Benchmark for Sr2CuInO3S (P4/nmm)

### Band gap
| source | value | notes |
|---|---|---|
| r²SCAN | 1.19 eV | calculated |
| r2SCAN+D3(BJ) | 1.19 eV | calculated |
| M06-SX | 2.37 eV | calculated |
| LDA+U | 0.90 eV | calculated |
| HSE06 | 2.00 eV | calculated |
| DSH | 3.02 eV | calculated |
| SG4 | 0.79 eV | calculated |
| PBEsol | 0.74 eV | calculated |
| evGW0@r2SCAN | 1.92 eV | calculated |
| r2SCAN+D3(BJ)-ATM | 1.30 eV | calculated |
| SCAN | 1.09 eV | calculated |
| HISS+SOC | 2.75 eV | calculated |
| vdW-DF-cx | 0.68 eV | calculated |
| GW (G0W0@r2SCAN) | 1.75 eV | calculated |
| experiment | 2.29 eV | powder, diffuse reflectance |

### Lattice constant a
| source | value | notes |
|---|---|---|
| r²SCAN | 4.096 Å | calculated |
| HSE06 | 4.092 Å | calculated |
| experiment | 4.092 Å | powder XRD |

### Lattice constant c
| source | value | notes |
|---|---|---|
| r²SCAN | 15.54 Å | calculated |
| HSE06 | 15.55 Å | calculated |
| experiment | 15.528 Å | powder XRD |